DFT results

crystal & space group & system & experimental value & theory & remark & result \\
\hline
ordered Ge2.5Si4.5C & Pmm2 & neutral interstitial Cu, 32-atom cell & - & r2SCAN-L & - & density of states within about 0.4 eV of the Fermi level 0.117 states/eV per atom \\
Pt5Cu(100) surface & C2/m & 11.6 Å film & - & DFT-r2SCAN & - & surface energy 1.93 J/m2 \\
BaSb2B2O7 & R32 & - & - & DD-r2SCANH & - & calculated widest gap near the Fermi level 4.537 eV; calculated gap between filled and empty levels 4.537 eV \\
anti-ThCr2Si2-type La2BiO2 & - & - & - & r2SCAN+SOC & - & density of states within about 0.4 eV of the Fermi level 0.180 states/eV per atom \\
Nb4MoGe3(101) surface & I4/mcm & 4.5 Å film & - & HISS & - & calculated band gap 0.00 eV \\
Hf5Ti2C7 & P-1 & - & - & MS-PBEl & - & density of states within about 0.4 eV of the Fermi level 0.143 states/eV per atom \\
Ti2Pt9Pd & P4/mmm & Cu substituting for Pt (site 3 of 4), 1 in 18 & - & DFT-r2SCAN & - & substitution energy 0.42 eV \\
ordered In0.75Ga0.25Te0.5Se0.5 & Pm & - & - & MACE-MPA-0+D3(BJ) (machine-learned potential) & - & energy of formation -0.39 eV/atom \\
Zr2V2C3N & C2/m & - & - & DFT-PBEsol & - & volume 10.5 Å³/atom \\
SrCa2Te3(001) surface & Immm & 13.6 Å film & - & r2SCAN+D3(BJ) & - & ionization energy 4.59 eV \\
Y8GaAl2 & P-1 & neutral native Al interstitial, 33-atom cell & - & DFT-r2SCAN & - & density of states within about 0.4 eV of the Fermi level 0.905 states/eV per atom \\
cubic ZrV2O7 & Pa-3 & O-site As (next to 1 V), 1 in 28 & undoped ZrV2O7 (Pa-3): optical gap 2.05 eV (ceramic, 298 K, UV-vis absorption) & PBE0 & - & calculated widest gap near the Fermi level 2.476 eV; calculated gap between filled and empty levels 2.476 eV; net spin moment of the cell 1 μB; largest spin moment on one atom 0.406 μB \\
BiNbO4 & P-1 & S substituting for O (site 6 of 8), 1 in 16 & BiNbO4 (P-1): optical gap 3.36 eV (at an unstated temperature, by diffuse reflectance, on a polycrystal) & DFT-PBEsol & - & calculated widest gap near the Fermi level 2.097 eV; calculated gap between filled and empty levels 2.097 eV \\
Sc5ZrAu4(101) surface & P4/mmm & 9.8 Å film & - & DFT-r2SCAN & - & work function 3.74 eV \\
Ba2Ga3Si & P-6m2 & - & - & DFT-r2SCAN & - & lattice constant a 4.329 Å; lattice constant c 10.29 Å \\
SrNi2Ge(11-20) surface & R-3m & 8.2 Å film & - & MS-B86bl & doubtful: it includes the strain energy of another functional's geometry & surface energy 1.16 J/m2 \\